Calculations on a neutral N vacancy (next to 3 Ge and 1 Si) in HfGe3Si2N8 [R3m] (28-atom cell) with BEEF-vdW yield a computed widest gap in the density of states around EF of 0.487 eV and a computed gap between the highest occupied and lowest unoccupied levels of 0.000 eV. With HSE06, we obtain for Ga substituting for Mg in geikielite (MgTiO3) [R-3] (1 in 8) a computed widest gap in the density of states around EF of 4.641 eV, a computed gap between the highest occupied and lowest unoccupied levels of 0.188 eV, a net magnetic moment of the simulation cell (spin only) of 1 Bohr magnetons and a maximum local spin moment of 0.127 Bohr magnetons. Experimentally, undoped MgTiO3 (geikielite, R-3) has a band gap of 3.7 eV. Calculations on A-La₂O₃ with r2SCAN+D3(BJ) yield a computed widest gap in the density of states around EF of 4.240 eV and a computed gap between the highest occupied and lowest unoccupied levels of 4.240 eV. In the lab, La2O3 (P-3m1) shows a band gap of 5.9 eV. With DD-r2SCANH, we obtain for LiTiNO [Pmmn] a computed widest gap in the density of states around EF of 2.313 eV and a computed gap between the highest occupied and lowest unoccupied levels of 2.313 eV. Calculations on bromine substituting for oxygen in rhombohedral KNbO₃ (1 out of 21) with optB88-vdW yield a computed widest gap in the density of states around EF of 1.645 eV and a computed gap between the highest occupied and lowest unoccupied levels of 0.000 eV. With HSE06, we obtain for germanium substituting for arsenic in chalcopyrite-ordered GaAs₀.₅Sb₀.₅ (1 out of 8) a computed widest gap in the density of states around EF of 0.857 eV and a computed gap between the highest occupied and lowest unoccupied levels of 0.000 eV. In experiments on undoped GaAs0.5Sb0.5 (alloy, F-43m), the band gap is 0.81 eV. Calculations on a neutral Pb vacancy in Pb2HgS2I2 [C2/m] (35-atom cell) with HSEsol yield a computed widest gap in the density of states around EF of 2.241 eV, a computed gap between the highest occupied and lowest unoccupied levels of 0.000 eV, a net magnetic moment of the simulation cell (spin only) of 2 Bohr magnetons and a maximum local spin moment of 0.418 Bohr magnetons. Calculations on antimony substituting for tellurium (next to 3 Cd and 1 Zn) in trigonal CdSe₂Te₂Zn₃ [P3m1] (12.5% Sb substitution) with HSE06 yield a computed widest gap in the density of states around EF of 0.246 eV and a computed gap between the highest occupied and lowest unoccupied levels of 0.000 eV. With HSE06, we obtain for triclinic Al₃Ga₄Sb₇ [P1] a computed widest gap in the density of states around EF of 1.347 eV and a computed gap between the highest occupied and lowest unoccupied levels of 1.347 eV. With r2SCAN, we obtain for Al substituting for B in BaBF5 [Pmn21] (1 in 4) a computed widest gap in the density of states around EF of 8.193 eV and a computed gap between the highest occupied and lowest unoccupied levels of 8.193 eV. Calculations on orthorhombic O₃SiZn [Pnma] with revM11 yield a computed widest gap in the density of states around EF of 12.22 eV and a computed gap between the highest occupied and lowest unoccupied levels of 12.22 eV. Calculations on neutral fluorine at an interstitial site in orthorhombic Cu₂GeMnSe₄ [Pmn2₁] (32-atom supercell) with HSE06 yield a computed widest gap in the density of states around EF of 1.019 eV, a computed gap between the highest occupied and lowest unoccupied levels of 0.000 eV, a net magnetic moment of the simulation cell (spin only) of 19 Bohr magnetons and a maximum local spin moment of 4.458 Bohr magnetons. In the lab, undoped Cu2GeMnSe4 (Pmn21) shows a band gap of 1.48 eV. Calculations on bismuth substituting for tellurium (next to 6 Li and 3 Na) in hexagonal LiNaTe [P6̄2m] (11.1% Bi substitution) with LDA yield a computed widest gap in the density of states around EF of 1.728 eV and a computed gap between the highest occupied and lowest unoccupied levels of 0.000 eV. With HSE12s, we obtain for phosphorus substituting for arsenic (site 4 of 8) in monoclinic ordered In₀.₆₂₅Ga₀.₃₇₅As [Pm] (1 out of 16) a computed widest gap in the density of states around EF of 0.715 eV and a computed gap between the highest occupied and lowest unoccupied levels of 0.715 eV. Calculations on Sn substituting for Ge in kesterite Cu2ZnGeS4 [I-4] (1 in 4) with PBEsol yield a computed widest gap in the density of states around EF of 0.505 eV and a computed gap between the highest occupied and lowest unoccupied levels of 0.505 eV. In the lab, undoped Cu2ZnGeS4 (I-4) shows a band gap of 2.11 eV (10 K, optical transmission). With HSE06+D3(BJ), we obtain for rhombohedral AlCl₃ [R3̄] a computed widest gap in the density of states around EF of 6.897 eV and a computed gap between the highest occupied and lowest unoccupied levels of 6.897 eV. Calculations on arsenic substituting for selenium (site 2 of 2) in orthorhombic Ca₂MgSe₃ [Immm] (1 out of 15) with TASK yield a computed widest gap in the density of states around EF of 2.479 eV and a computed gap between the highest occupied and lowest unoccupied levels of 0.526 eV. Calculations on a neutral missing zinc atom (4-fold site) in orthorhombic MgO₈Si₂Zn₃ [Imm2] (28-atom supercell) with HSE06 yield a computed widest gap in the density of states around EF of 3.282 eV, a computed gap between the highest occupied and lowest unoccupied levels of 0.174 eV, a net magnetic moment of the simulation cell (spin only) of 2 Bohr magnetons and a maximum local spin moment of 0.369 Bohr magnetons. Calculations on Rb2MoO2S2 [C2/c] with r2SCAN yield a computed widest gap in the density of states around EF of 2.442 eV and a computed gap between the highest occupied and lowest unoccupied levels of 2.442 eV. With rVV10, we obtain for paraelectric SbSI [Pnma] a computed widest gap in the density of states around EF of 1.470 eV and a computed gap between the highest occupied and lowest unoccupied levels of 1.470 eV. Measurements on it find a band gap of 1.9 eV (powder, room-temperature diffuse reflectance). With r2SCAN+D4, we obtain for oxygen substituting for sulfur in tetragonal ordered Cs₁.₅K₀.₅S [P4̄m2] (1 out of 8) a computed widest gap in the density of states around EF of 1.873 eV and a computed gap between the highest occupied and lowest unoccupied levels of 1.873 eV. Calculations on nickel substituting for tin in tetragonal O₄Sn₂Ti [P4₂/mbc] (1 out of 8) with HSE06 yield a computed widest gap in the density of states around EF of 1.861 eV, a computed gap between the highest occupied and lowest unoccupied levels of 1.861 eV, a net magnetic moment of the simulation cell (spin only) of 2 Bohr magnetons and a maximum local spin moment of 1.666 Bohr magnetons. When undoped O4Sn2Ti (P42/mbc) is measured, the band gap is 1.5 eV (powder, surface photovoltage spectroscopy). With DD-r2SCANH, we obtain for potassium substituting for rubidium (site 2 of 2) in orthorhombic Cl₂F₂PdRb₂ [Pmm2] (1 out of 8) (remark: doubtful) a computed widest gap in the density of states around EF of 5.974 eV. With HSE06, we obtain for Zn substituting for Mg (4-fold site) in Mg3Nb6O11 [P-3m1] (1 in 6) a computed widest gap in the density of states around EF of 1.222 eV and a computed gap between the highest occupied and lowest unoccupied levels of 1.222 eV. With optB88-vdW, we obtain for bromine substituting for sulfur (next to 1 Pd and 2 Sn) in monoclinic PdS₄Sn [C2/m] (1 out of 36) a computed widest gap in the density of states around EF of 0.408 eV and a computed gap between the highest occupied and lowest unoccupied levels of 0.096 eV. With HSE06, we obtain for monoclinic GeSSeSn [Pm] a computed widest gap in the density of states around EF of 0.631 eV and a computed gap between the highest occupied and lowest unoccupied levels of 0.631 eV. With r2SCAN50, we obtain for copper substituting for cadmium in orthorhombic CdFr₂Te₂ [Ibam] (1 out of 6) (remark: doubtful) a computed widest gap in the density of states around EF of 4.058 eV. Calculations on sulfur substituting for oxygen (site 1 of 4) in monoclinic Cd₃KLiO₄ [Cm] (1 out of 12) with HSE06 yield a computed widest gap in the density of states around EF of 1.999 eV and a computed gap between the highest occupied and lowest unoccupied levels of 1.999 eV. Calculations on BaZn2B2O6 [P-1] with AK13 yield a computed widest gap in the density of states around EF of 5.208 eV and a computed gap between the highest occupied and lowest unoccupied levels of 5.208 eV. With LDA, we obtain for orthorhombic S₂Si a computed widest gap in the density of states around EF of 2.565 eV and a computed gap between the highest occupied and lowest unoccupied levels of 2.565 eV. Calculations on trigonal La₅LuO₉ [P3m1] with r2SCAN0 yield a computed widest gap in the density of states around EF of 6.295 eV and a computed gap between the highest occupied and lowest unoccupied levels of 6.295 eV. With OFR2, we obtain for beryllium substituting for mercury in trigonal HgO [P3₂21] (8.33% Be substitution) a computed widest gap in the density of states around EF of 1.089 eV and a computed gap between the highest occupied and lowest unoccupied levels of 1.089 eV. In experiments on undoped HgO (Pnma), the band gap is 1.9 eV (powder).